Simulation summary

LDA run on scandium silver sulfide (ScAgS₂) in R3m finished: calculated E_gap = 0.93 eV
PBE run on GeSe, sheet, -1.5% biaxial strain in its plane finished: calculated E_gap = 0.95 eV
MS2 run on ordered Hf₀.₅Zr₀.₂₅Ti₀.₂₅O₂ in Pm, +3% (001) biaxial strain finished: calculated E_gap = 3.44 eV
HSE06 run on mercury antimonide (Hg₃Sb₂) in Pn3̄m, lattice parameters set to Cd₃Sb₂ values finished: calculated E_gap = 0.00 eV
r2SCAN+rVV10 run on MoAsBr in R3m, at a pressure of 2 GPa finished: calculated E_gap = 0.54 eV
B3LYP run on SnSi₂Ge₃ in P3m1, uniaxially strained by +1% along [0001] finished: calculated E_gap = 1.06 eV
r2SCAN+rVV10 run on Sn₂ZrTe₃S₂Se in P3m1 finished: calculated E_gap = 0.00 eV
PBEsol run on CaAl2S4 in Fd-3m finished: calculated E_gap = 2.40 eV [lab value: CaAl2S4 (Fddd): optical gap = 4.83 eV (at 13 K, by optical absorption, on a single crystal)]
revPBE run on barium strontium niobium oxide (Ba₃SrNb₂O₉) in P6₃/mmc, at a pressure of 4 GPa finished: calculated E_gap = 3.40 eV
HSE06@PBE run on phenacite-type trigermanium tetranitride finished: calculated E_gap = 3.43 eV
PBE run on Pt3Zn3Sn2 in P-6m2 finished: calculated E_gap = 0.00 eV
PBEsol run on Ta₃CN₂ in Amm2, uniaxially strained by +1.6% along [100] finished: calculated E_gap = 0.00 eV
PBE0@PBE run on ordered Mg₀.₅Cd₀.₅Ge₀.₅Si₀.₅O₃ in R3 finished: calculated E_gap = 5.62 eV
HSE06@PBE run on lead hafnium tin oxide (Pb₂HfSnO₆) in I4/m, at a pressure of 8 GPa finished: calculated E_gap = 3.36 eV
r2SCAN+D3(BJ) run on ordered Mg₀.₂₅Zn₀.₇₅S in P3m1 finished: calculated E_gap = 2.93 eV [lab value: Mg0.25Zn0.75S (alloy, P63mc): band gap = 3.95 eV (film, 300 K, optical transmission)]
BLYP run on ordered Hf₀.₅Zr₀.₅Mo₂N₃ in R3, +1.6% biaxial strain in (0001), no Poisson relaxation finished: calculated E_gap = 0.00 eV